Compound	Space group	System	experiment	Functional	Average volume per atom [A^3/atom]
GaAsO4	I41md	-	GaAsO4 (P3121): volume = 13.63 Å³/atom (293 K, diffraction)	r2SCAN	9.5
Ti5AlSn2	I4/mcm	-	-	r2SCAN	18.1
Y3Co6Sn5	Immm	-	-	PBE	18.5
CaTiFe4P4	Amm2	-	-	r²SCAN+rVV10	13.9
HfNi3H4	Pmn21	-	-	r2SCAN	7.6
Li3V2O5	P-1	-	-	r²SCAN+U	8.7
RbCaRh4P4	P4/mmm	-	-	r2SCAN	18.4
YNi2Ge2As	I4/mmm	non-spin-polarized	-	r2SCAN	16.2
BeSiN2	P2_1/c	-	BeSiN2 (Pna21): volume = 8.36 Å³/atom (diffraction)	r2SCAN	8.7
R8 Si	R-3	-	Si (Fd-3m): volume = 20.02 Å³/atom (300 K, diffraction)	PBE	18.2
Re3BC	P-3m1	-	-	r2SCAN	11.1
ordered HfGe0.5Si0.5O4	I-4	-	-	r2SCAN	10.0